DFT results

Crystal & Symmetry & System & Theory & Remark & E$_{form}$ [eV/atom] & measured \\
\hline
diaspore-type ScHO$_2$ & - & - & MACE-MPA-0+D3(BJ) (machine-learned potential) & - & -2.84 & ScHO2 (orthorhombic): formation enthalpy = -1093.3 kJ/mol (298 K) \\
monoclinic CoGe & C2/m, #12 & - & PBE & - & -0.21 & - \\
BNbO4 & I41/amd & - & PW91 & doubtful: it includes the strain energy of another functional's geometry & -2.59 & - \\
LiGaO2 & P41212 & - & PBEsol & - & -2.07 & - \\
MgCo6Si4Ge2 & P3m1 & - & LDA & doubtful: it includes the strain energy of another functional's geometry & -0.38 & - \\
monoclinic ordered MoS$_{0.5}$Se$_{0.75}$Te$_{0.75}$ & Pm, #6 & - & rev-vdW-DF2 & - & -0.49 & - \\
tetragonal RbAlF$_4$ (rubidium aluminum fluoride) & P4/mbm, #127 & - & PBEsol & - & -3.39 & - \\
cubic ordered In$_{0.5}$Ga$_{0.5}$ & Pm$\bar{3}$m, #221 & - & PBEsol & - & 0.05 & - \\
monoclinic Al$_4$N$_2$SbP & Pm, #6 & - & MACE-MPA-0 (machine-learned potential) & - & -0.69 & - \\
tetragonal Cs$_4$F$_2$ICl & P4/m, #83 & - & PBEsol & - & -2.20 & - \\
monoclinic In$_4$AlGaAs$_6$ (indium aluminum gallium arsenide) & Cm, #8 & - & PET-MAD-S 1.6+D3(BJ) (machine-learned potential) & - & -0.41 & - \\
rutile MoO$_2$ & P4$_2$/mnm, #136 & - & PBE & - & -1.75 & formation enthalpy = -130 kcal/mol (tetragonal, TiO2 type, 298 K) \\
monoclinic HfS$_3$ (hafnium sulfide) & P2$_1$/m, #11 & - & LDA & - & -1.40 & - \\
trigonal ordered Ga$_{0.5}$Al$_{0.5}$Te & P3m1, #156 & - & LDA & doubtful: it includes the strain energy of another functional's geometry & -0.31 & - \\
3R-MoSe$_2$ & - & nanosheet, 1 layer & LDA & - & -0.63 & - \\
monoclinic ordered NaAgSb$_2$Se$_{3.5}$S$_{0.5}$ & Cm, #8 & - & PBEsol & - & -0.39 & - \\
tetragonal CuPtTeS & I$\bar{4}$m2, #119 & - & r2SCAN & - & -0.04 & - \\
tetragonal ScTaO$_4$ (scandium tantalum oxide) & I$\bar{4}$m2, #119 & - & PBEsol & - & -3.27 & - \\
orthorhombic VNbTi₂Ge₈ & C222, No. 21 & - & rev-vdW-DF2 & doubtful: it includes the strain energy of another functional's geometry & -0.36 & - \\
cuprostibite (Cu$_2$Sb) & - & - & PBE & - & 0.03 & formation enthalpy = -12 kJ/mol (thermochemical compilation) \\
monoclinic InAgCl₄ & C2/m, No. 12 & two-dimensional (2D) nanosheet, 1 layer & PET-OMat-S+D3(BJ) (machine-learned potential) & - & -1.07 & - \\
TaNb3Ru4 & Cmmm & - & PET-MAD-S 1.6 (machine-learned potential) & - & -0.35 & - \\
Zn4Si3GeN8 & P1 & - & PBE+D3(BJ) & doubtful: it includes the strain energy of another functional's geometry & -0.74 & - \\
monoclinic TiMo$_2$SnS$_8$ (titanium molybdenum tin sulfide) & C2/m, #12 & - & LDA & doubtful: it includes the strain energy of another functional's geometry & -0.81 & - \\
monoclinic ordered W$_{0.5}$Mo$_{0.5}$Ge$_{0.5}$Si$_{1.5}$ & Pm, #6 & - & PBE & doubtful: it includes the strain energy of another functional's geometry & -0.30 & - \\
Zr$_2$CS MAX phase & - & - & revPBE & doubtful: it includes the strain energy of another functional's geometry & -1.40 & - \\
Ni3Te2 & P21/m & - & r2SCAN & doubtful: it includes the strain energy of another functional's geometry & -0.14 & - \\
SnPbGe2Si16 & Pm & - & PBE & - & 0.12 & - \\
LiH2OBr & Cmcm & - & PBE+D2 & doubtful: it includes the strain energy of another functional's geometry & -1.41 & formation enthalpy = -662.4 kJ/mol (powder, 298.15 K, National Bureau of Standards evaluation of thermochemical measurements) \\
monoclinic ordered FeNiTlTe$_{1.5}$S$_{0.5}$ & C2, #5 & - & LDA & not the ground state; doubtful: it includes the strain energy of another functional's geometry & -0.10 & - \\
alpha-Li$_3$N & - & - & PET-MAD-S 1.6 (machine-learned potential) & - & -0.46 & formation enthalpy = -170 kJ/mol (by oxide melt drop solution calorimetry) \\
MgZnO2 & Cmmm & - & r2SCAN & - & -2.22 & - \\